Computed values

With rev-vdW-DF2, we obtain for Ce2GeCl2 (P-3m1) a net spin moment of 0.4 μ_B/atom. With r2SCAN, we obtain for Ag3Cu2NiSn2 (R3m) a density of states N(E) averaged over approximately EF ± 0.2 eV of 0.319 states/eV per atom. With r2SCAN+rVV10, we obtain for molybdenum oxydibromide (C2/m) a volume per atom of 21 Å^3/atom. Calculations on Au3Sn (Fm-3m) with MACE-MPA-0 (machine-learned potential) (remark: without LO-TO splitting) yield a highest Γ-point phonon frequency of 91 cm⁻¹. When unstrained TaNO (P21/c) is measured, the smallest direct gap is 2.67 eV (powder, optical). Calculations on β-TaNO (+1.5% shear strain between [001] and [010]) with r2SCAN yield a calculated smallest direct gap of 2.575 eV. Calculations on Sr2CoN2O8 (C2/m) (at 8 GPa) with LDA+U yield a maximum site-projected spin moment of 2.538 μB. Calculations on Cd5Be3S7Te (Cm) (-2% uniaxial strain along [010]) with r2SCAN0 yield a calculated band gap Eg of 3.2 eV. With PBEsol, we obtain for Au3AgIn4 (R3) a ρ of 11.65 g/cm3, an average nearest-neighbor distance ⟨dNN⟩ of 2.807 Å, an a of 8.565 Å, a cell length c of 7.793 Å and a first-shell ⟨d⟩ at the In site of 2.883 Å. With PET-OMat-S (machine-learned potential), we obtain for La2Zn5Al3 (P-4m2) a lowest ω_opt(Γ) (< 0 if imaginary) of 51.04 cm⁻¹. Calculations on Hg3Cd5S7Se (P3m1) with PET-MAD-S 1.6 (machine-learned potential) yield a K0 of 57 GPa. With rVV10, we obtain for W3VS6Se2 (P3m1) a C13 of 12.77 GPa, a C33 of 56.85 GPa, a C44 of 12.37 GPa, a maximum site-projected spin moment of 0.716 μB and a Voigt-Reuss-Hill Poisson ratio ν_VRH of 0.246. Calculations on Cr4ZrSe8 (P-3m1) (no spin) with vdW-DF2 yield a density of states N(E) averaged over approximately EF ± 0.4 eV of 1.305 states/eV per atom. With r2SCAN, we obtain for Mn3Pt5 (P2/m) (-1% biaxial strain in the (001) plane) a density of states N(E) averaged over approximately EF ± 0.4 eV of 0.512 states/eV per atom and a maximum site-projected spin moment of 3.943 μB. With BEEF-vdW, we obtain for InB3NP3 (Pm) a volume per atom of 14 Å^3/atom. With HSE06, we obtain for HfZr2SiC4 (P3m1) (at 2.5 GPa) a volume per atom of 14 Å^3/atom. Calculations on Ga2AlAs3 (Cmc21) (Cmc21 order with 56% unlike pairs) with HSE06 yield a calculated smallest direct gap of 1.697 eV and an energy per atom referenced to the Cmc21-ordered phase with 33% unlike pairs of 1.039 meV per atom. Calculations on YScCu2O4 (P-3m1) (-2.4% biaxial strain in the (0001) plane) with B3PW91 yield a calculated band gap Eg of 4.2 eV. With r2SCAN, we obtain for Pd2Li13 (P-1) a calculated band gap Eg of 0.0 eV. With r2SCAN, we obtain for SiGe5N8 (Pm) (remark: doubtful: two programs disagree under PBEsol) a reciprocal of the direction-averaged inverse hole effective mass of 6.423 mₑ. With MS1, we obtain for InGa6As5Bi2 (Imm2) (+2.25% biaxial strain in the (001) plane) a density of states N(E) averaged over approximately EF ± 0.4 eV of 0.073 states/eV per atom. With SG4, we obtain for HfTe3 (P4/nmm) (remark: doubtful) a density of states N(E) averaged over approximately EF ± 0.2 eV of 0.651 states/eV per atom. Calculations on MnFeCoNi (I-4m2) (at 12 GPa) with LDA (remark: doubtful) yield an E_MCA (positive: easy axis, negative: easy plane) of 0.027 meV per atom, a MAE per unit volume (positive for easy-axis anisotropy) of 0.453 MJ/m³ and an orbital moment of the most magnetic element of 0.034 μB. As measured, NiSn (P63/mmc) has a volume of 18.18 Å³/atom (diffraction). Calculations on NiSn (C2/m) with BEEF-vdW yield a volume per atom of 17 Å^3/atom. Calculations on TiGe (P4/mmm) with r2SCAN yield a volume per atom of 16 Å^3/atom.